Calculated properties

## α-zirconium (P63/mmc)
DFT-LDA results
volume per atom: 21.6 Å³ per atom
measured: volume = 23.28 Å³/atom (diffraction)

## BiFeO3 (Pm-3m)
PET-OMat-S (machine-learned potential) results
volume per atom: 12.2 Å³ per atom
measured: BiFeO3 (R3c): volume = 12.48 Å³/atom (diffraction)

## La2 N1 P1 (P4/mmm)
r2SCAN meta-GGA results
volume per atom: 23.6 Å³ per atom

## B2 In1 N2 P1 (Cm)
PET-OMAD-S (machine-learned potential) results
volume per atom: 15.0 Å³ per atom